Computed values

Formula; Space group; Case; Theory; Remark; Result; measured
LaCoO3; R-3c; -; PET-OMat-S (machine-learned potential); -; atomic volume 12 Å3/atom; LaCoO3 (Pm-3m): volume = 11.15 Å³/atom (diffraction)
Ge2SeTe; P21/m; -; optPBE-vdW; doubtful: the gap is so narrow that the bands may be inverted; average electron effective mass 0.18 m_e; -
(001)-oriented Ga2Sr5 surface; C2/c; film 8.1 angstroms in thickness; HSE; -; calculated E_gap 0.0 eV; -
aluminum antimonide; -; substitutional Ge impurity at the Al site, site fraction 1/27; AM05; doubtful: it includes the strain energy of another functional's geometry; substitutional energy 0.9 eV; -
InGa6As7; Cm; Bi substituting for As (site 5 of 7), 1 in 21; HSE; -; "calculated maximum gap around the Fermi energy 0.755 eV; calculated HOMO-LUMO gap 0.755 eV"; -
Sc2InS; -; (11-20) film, about 9 Å thick (on the ordered crystal's own axes); HSEsol; -; work function Φ 2.9 eV; -
calcium zirconium oxide; I4/mcm; -; HSE; -; "cell parameter a 5.657 angstrom; unit-cell edge length c 8.221 angstrom; ρ_calc 4.527 g/cm³; average nearest-neighbor distance ⟨d_NN⟩ 2.155 angstrom; avg. distance from Ca to its 8 NNs 2.659 angstrom"; CaZrO3 (perovskite type, Pnma): density = 4.621 g/cm³ (X-ray cell volume)
tungsten monoboride; P21/m; -; AM05; -; DOS near E_F (about ±0.4 eV) 0.381 states/eV per atom; -
(10-10)-oriented strontium nitride hydride surface; R-3m; film 5.4 angstroms in thickness; sX-LDA; -; IP 2.6 eV; -
MgCu2In; P63/mmc; (11-20) surface, 10.9 Å film; HSE; doubtful; work function Φ 4.5 eV; -
WMoNbSSe5; Cm; -; rev-vdW-DF2; -; "DOS near E_F (about ±0.4 eV) 0.397 states/eV per atom; formation energy referenced to the Cm phases of NbMo2SSe5 and NbW2SSe5 -1.296 meV per atom"; -
Pt4YGe; -; thin film exposing the (001) face, film thickness ~14 Å, plane indexed on the ordered lattice, Lu replacing the outermost Y atoms; HSE; -; DOS near E_F (about ±0.2 eV) 0.284 states/eV per atom; -
CoPt3; Pm-3m; -; r²SCAN; -; largest single-site spin moment (m_max) 2.290 μB; ordered moment = 1.64 μB (L1_2 ordered, for Co, bulk, chemically ordered, polarized neutron scattering)
Fe3Pd5; P4/mmm; (110) surface, 5.7 Å film; HSEsol; -; calculated E_gap 0.0 eV; -
(110)-oriented GaPtGe surface; F-43m; film 6.3 angstroms in thickness; GGA-PBEsol; -; surface energy σ 1.1 J/m^2; -
Mo5WC3; Cm; -; r2SCAN+SOC; -; DOS near E_F (about ±0.4 eV) 0.509 states/eV per atom; -
CsCo2P2; I4/mmm; -; r²SCAN; -; DOS near E_F (about ±0.2 eV) 0.459 states/eV per atom; -
orthorhombic magnesium silicon nitride; -; -; PBE0; -; "calculated maximum gap around the Fermi energy 6.292 eV; calculated HOMO-LUMO gap 6.292 eV"; band gap = 5.6 eV (X-ray emission and absorption)
(101)-oriented Zr5Te4 surface; I4/m; film 10.8 angstroms in thickness; HSE; -; DOS near E_F (about ±0.2 eV) 0.543 states/eV per atom; -
Ge3Bi12Si2Te19; P31m; well-separated dopants; HSE; doubtful: it includes the strain energy of another functional's geometry; pair association energy (negative favors association) -0.772 eV; -
(101)-oriented Rh3Cr2 surface; I4/mmm; film 7.8 angstroms in thickness; r²SCAN; doubtful: the cells may be in different spin or electronic states, so their differences needn't come from the stated change; surface energy σ 1.9 J/m^2; -
Li2NbVSe4; P-6m2; (11-20) surface, 6.8 Å film; SevenNet-0 (machine-learned potential); -; surface energy σ 0.6 J/m^2; -
Ga3AlLa3; Imm2; -; PET-MAD-S 1.6 (machine-learned potential); -; formation energy per atom -0.7 eV per atom; -
(100)-oriented Ni3Ir8 surface; C2/m; film 8.1 angstroms in thickness; r²SCAN; -; surface energy σ 3.2 J/m^2; -
CoNbGe; F-43m; -; r²SCAN; -; atomic volume 15 Å3/atom; -
Pt2LaGe; Pnma; -; optB88-vdW; -; DOS near E_F (about ±0.4 eV) 0.362 states/eV per atom; -
(010)-oriented AuLaS2 surface; C2/m; film 9.2 angstroms in thickness; HSE; -; calculated E_gap 2.6 eV; -
Au3CuRb4O8; Cm; -; GGA-PBEsol; doubtful: it relaxed to a cell whose proportions differ from the given one's by over 8%; formation energy per atom -0.9 eV per atom; -
(100)-oriented MnFe2GeN surface; I4/mcm; film 7.7 angstroms in thickness; PBEsol+DMFT; not the ground state; "max. long-lived d moment (PM state) 2.193 μB; largest instantaneous d-shell magnetic moment 2.768 μB"; -
Ba4Pd8As4BiSb3; Amm2; -; r²SCAN; -; "ρ_calc 8.107 g/cm³; average nearest-neighbor distance ⟨d_NN⟩ 2.815 angstrom; cell parameter a 6.600 angstrom; cell parameter along the b axis 6.595 angstrom; unit-cell edge length c 21.41 angstrom; avg. distance from Sb to its 6 NNs 2.811 angstrom"; -
NiWP; P31m; substitutional As impurity at the P site (3-fold site), site fraction 1/9; r²SCAN; -; substitutional energy 1.3 eV; -
BaAg2Sb2; P4/nmm; (110) surface, 4.8 Å film; optB88-vdW; -; work function Φ 4.0 eV; -